{"formula": "In3AlAs3Sb", "sg": "R3m", "xc": "vdW-DF2", "average volume per atom [Å³ per atom]": 32}
{"formula": "Zr₂Fe₂Al", "sg": "Immm, no. 71", "case": "[100] axis strained uniaxially by +1.5%", "xc": "r2SCAN", "average volume per atom [Å³ per atom]": 16}
{"formula": "Hg₂Zn₃S₅", "sg": "R3m, no. 160", "case": "[112̄0] axis strained uniaxially by -1%", "xc": "PBEsol", "average volume per atom [Å³ per atom]": 21}
{"formula": "SiC (silicon carbide)", "sg": "P4₂/mnm, no. 136", "case": "-0.8% (001) biaxial strain", "xc": "MACE-MPA-0 (machine-learned potential)", "average volume per atom [Å³ per atom]": 11, "lab value": "unstrained SiC (24-layer polytype, R3m): volume 10.37 Å³/atom (diffraction)"}